DFT results

## Ra2PdAg [Fm-3m], (311) surface
r²SCAN+rVV10 results
remark: perhaps lowered by a distortion
specific surface energy: 0.62 J/m^2

## Hf2LiOs3Si3 [Amm2]
r²SCAN results
E_form: -0.68 eV per atom

## B2 iron rhodium
r²SCAN results
volume per atom: 13.4 Å^3/atom
experimental value: volume = 13.41 Å³/atom (diffraction)

## CdS7W2 [C2]
r²SCAN+rVV10 results
E_form: -0.42 eV per atom

## OsSi3Th [I4mm], interstitial hydrogen atom
r²SCAN results
binding energy for single-H insertion: -0.60 eV
volume change on inserting one H atom: 3.8 Å3
change in total magnetization of the cell upon insertion of one H atom: 0.00 μ_B

## cubic Laves phase LaRh2(111) surface
RPBE results
adsorption energy of atomic carbon at the GGA-RPBE level: 1.20 eV

## CuLa3S7Ti(20-21) surface [P6_3]
r²SCAN results
specific surface energy: 0.71 J/m^2

## Zn2P2Se3S3 [R-3]
r²SCAN+rVV10 results
E_form: -0.45 eV per atom

## F6InY [Pmn2_1]
HSE06 results
calculated minimum direct energy gap: 7.15 eV

## Pb4PtTi3O12 [I4mm]
r²SCAN results
E_form: -2.10 eV per atom

## CHfNSc [P4/nmm]
r²SCAN results
ρ: 8.64 g/cm^3
cohesive energy per atom: 7.30 eV per atom
density of states at the Fermi level: 0.075 per eV per atom

## KMnNi2O6 [R-3], neutral oxygen vacancy
r²SCAN+U results
net moment change per monovacancy (ΔM_vac): 2 μ_B

## BiCdO6Sb [P312]
r²SCAN+rVV10 results
calculated VBM–CBM gap: 1.15 eV

## CuLaO4Sr [I4mm], spin polarization neglected
r²SCAN results
calculated VBM–CBM gap: 0.00 eV

## AlAs, doped with 10^19 cm⁻³ Cd, grown at 900 °C with anion share 0.3
VASP (PBEsol with hybrid band edges) results
log10 of the hole concentration in cm⁻³: 17.70
log10 of the solubility limit in cm⁻³: 17.68
supersaturation expressed as a chemical potential difference: 0.450 eV

## BaLa4Y5 [P63/mmc], no spin
PBE results
E_form: 0.04 eV per atom

## threefold vacancy beside Ti in HfO2 at Δμ(O) = −4.15 eV
VASP (PBEsol, Makov-Payne) results
first-electron thermal trap depth below the CBM: 1.45 eV
ionic relaxation energy for the first excess electron: 0.955 eV
E_bind: 0.485 eV

## Cs2O4PdPt2(001) surface [C2/m]
r²SCAN+rVV10 results
specific surface energy: 0.21 J/m^2

## Cl18Dy5Na3 [P3]
r²SCAN+rVV10 results
E_form: -2.57 eV per atom

## normal spinel magnesium indium sulfide
r²SCAN results
volume per atom: 22.5 Å^3/atom
experimental value: volume = 21.80 Å³/atom (diffraction)

## AlCu2 [I4/mmm]
r²SCAN results
magnetization M: 0.00 μB/atom

## 4H-SiC, doped with 10^17.55 cm⁻³ Al, grown at 1500 °C with anion share 1
Our DFT code (r²SCAN) results
log10 of the hole concentration in cm⁻³: 17.13
supersaturation expressed as a chemical potential difference: -1.46 eV

## NpSn2Ge [P4/mmm]
r²SCAN results
magnetization M: 0.00 μB/atom

## Cu: the Cu(100) surface with 1 O and 1 H added, structure 9de857
r²SCAN results
total energy change from the initial state: -0.81 eV

## CuRhZn2 [P4/mmm]
LDA results
calculated VBM–CBM gap: 0.00 eV

## BiCdClO2(0001) surface [R-3m]
r²SCAN+rVV10 results
specific surface energy: 0.11 J/m^2

## barium bromoiodide (BaIBr) [Pnma]
r²SCAN+rVV10 results
volume per atom: 36.9 Å^3/atom

## Li2CaO2 [P-3m1]
r²SCAN results
self-trapping energy E_ST of a hole: 0.41 eV
depth of the hole polaron level: 1.65 eV

## Cl6K4Mg [R-3c]
r²SCAN+rVV10 results
E_form: -2.30 eV per atom

## BaLaPt2Si2 [P2_1]
r²SCAN results
ρ: 8.52 g/cm^3
E_hull (compound itself excluded from the hull): 33 meV/atom
cohesive energy per atom: 5.57 eV per atom
density of states at the Fermi level: 0.42 per eV per atom

## BiCa2O6Tl [R3]
HSE06 results
calculated VBM–CBM gap: 2.74 eV

## KBiCo2O6 [P312]
PET-OMat, on slabs that it relaxed and DFT didn't results
Wulff-averaged surface energy from slabs optimized solely with a machine-learned force field: 0.52 J/m^2
fraction of the equilibrium crystal shape covered by its dominant {hkl} family, from slabs relaxed only with a machine-learning potential: 35 %
flatness of the Wulff construction from ML-relaxed slabs without DFT relaxation: 1.9
elongation of the equilibrium crystal shape from slabs relaxed only with a machine-learning interatomic potential: 1
Wulff particle sphericity Ψ (slabs relaxed by MLFF only): 0.88